PET-OMAD-S (machine-learned potential) run on HfTa₃CN₃ (Pm3̄m) finished: G_VRH = 151.7 GPa, VRH-averaged elastic modulus E = 390.2 GPa, c11 = 667.1 GPa, c12 = 123.7 GPa, c44 = 100.5 GPa, νH = 0.287
DFT-LDA run on Sr2NiAl2Ga (P-6m2) finished: mean atomic volume = 23.5 Å³ per atom
GGA-PBEsol run on ZrSi (Cmcm) finished: resistivity ρ at 300 K = 27.3 μΩ·cm [observed: ZrSi (phase not stated): resistivity 49.4 μΩ cm (293 K)]
rev-vdW-DF2 run on La₃ZnCdSn₂ (Imm2) (remark: doubtful: it includes the strain energy of another functional's geometry) finished: E_f = -0.62 eV per atom
MS-PBEl run on MoRu (Pmma), in the MoPt lattice (remark: doubtful) finished: mean magnitude of the group velocity on the Fermi surface = 3.517 10⁵ m/s
GGA-PBEsol run on BaCaGe₂O₆ (Fm3̄m) finished: E_f = -2.23 eV per atom
GGA-PBEsol run on Rb₂SnCl₄Br₂ (I4/mmm) finished: mean atomic volume = 30.3 Å³ per atom
HSE run on cinnabar-type CdTe (P3121), +0.5% uniaxial strain along [1-100] finished: softest optical mode frequency at q = 0 (negative if unstable) = 23.06 cm-1
GGA-PBEsol run on ScPt₆In (P4/mmm) finished: c33 = 311.1 GPa, c44 = 106.2 GPa, νH = 0.329, longitudinal sound velocity vl (polycrystalline) = 4.427 km s⁻¹, polycrystalline transverse sound velocity = 2.234 km s⁻¹, Debye characteristic temperature from elastic data = 297.9 K
MS-B86bl run on CsLiMnTe2 (I-4m2), +1.6% biaxial strain in the (001) plane (remark: not the ground state) finished: calculated bandgap = 1.39 eV
optB88-vdW run on MnFe₂Ni₃ (P2/m) finished: electronic density of states near the Fermi level (within about 0.2 eV) = 1.040 states/eV per atom, electron spin polarization in an energy window around EF = 22.63 %, maximum spin magnetic moment on a single atom = 2.397 μB
rVV10 run on Ca₄TaNbN₆ (C2) finished: electron effective mass m* = 0.42 m0
HSE run on KCuO (I4/mmm), +1.5% biaxial strain in the (001) plane finished: lattice parameter a = 9.500 Å, unit cell dimension c = 5.452 Å, theoretical density = 3.203 g cm⁻³, average nearest-neighbor distance = 2.140 Å, minimum distance from Cu to its nearest neighbors = 1.832 Å, maximum distance from Cu to its first-shell neighbors = 1.832 Å [observed: unstrained KCuO (I4/mmm): a = 9.35, c = 5.44 Å (diffraction); unstrained KCuO (KAgO type, I-4m2): density 3.27 g/cm³ (directly measured density)]
r²SCAN run on ordered Ca₀.₂₅Sr₀.₇₅S (P4/mmm) (remark: doubtful) finished: electron effective mass m* = 0.42 m0
r²SCAN run on Cu₂HgGeS₂Te₂ (C2) finished: mean atomic volume = 24.0 Å³ per atom
HSEsol+SOC run on BaIn₂Ga₂ (I4/mmm) finished: calculated bandgap = 0.00 eV
r²SCAN run on KY₂NbO₆ (R3) finished: mean atomic volume = 14.7 Å³ per atom
evGW0@r2SCAN run on ilmenite CdSnO3 (R-3), -1.5% uniaxial strain along [11-20] finished: calculated lowest direct bandgap = 2.794 eV [observed: unstrained CdSnO3 (ilmenite, R-3): band gap 3.07 eV]
rVV10 run on Ag₄Br₂I₃Cl₃ (Cm) finished: bulk elastic modulus = 22 GPa
DFT-LDA run on GaCl₂I (C2/m), at 1.5 GPa (remark: without LO-TO splitting) finished: highest Γ-point phonon frequency = 417 cm-1
DFT-LDA run on Rb₂Ga₂SeTe₃ (C2) finished: electron effective mass m* = 0.24 m0
DD-RSH-CAM run on InMoO₄F (C2/m), at 3 GPa finished: calculated bandgap = 7.37 eV
MACE-MPA-0+D3(BJ) (machine-learned potential) run on TiNBr (R3̄m) finished: mean atomic volume = 16.8 Å³ per atom [observed: TiNBr (Pmmn): volume 18.26 Å³/atom (diffraction)]
GGA-PBEsol run on Al₃PAs₂ (P3m1) finished: calculated lowest direct bandgap = 2.102 eV
HSE run on hexagonal-diamond Ge (P6₃/mmc) finished: calculated bandgap = 0.40 eV
AFQMC run on BaMg2Sb2 (I4/mmm) finished: cohesion energy = 3.058 eV per atom
r²SCAN run on SrPtGa2 (R-3m) finished: E_f = -0.75 eV per atom
r²SCAN run on omega-phase Ti finished: electronic density of states near the Fermi level (within about 0.2 eV) = 0.841 states/eV per atom, mean magnitude of the group velocity on the Fermi surface = 2.153 10⁵ m/s
SevenNet-0 (machine-learned potential) run on GdScO2 (R-3m), at 12 GPa finished: mean atomic volume = 15.8 Å³ per atom
GGA-PBEsol run on B1 ScAs (remark: doubtful: the k-mesh, or the interpolation on it, may be too coarse) finished: direction-averaged CLTE at room temperature = 10.40 ppm/K, Gruneisen gamma at room temperature = 1.489
PET-MAD-S 1.6 (machine-learned potential) run on AgAuSn (I4mm) (remark: without LO-TO splitting) finished: highest Γ-point phonon frequency = 152 cm-1
AM05 run on Ga₂NAs (R3m), at 12 GPa finished: calculated bandgap = 0.00 eV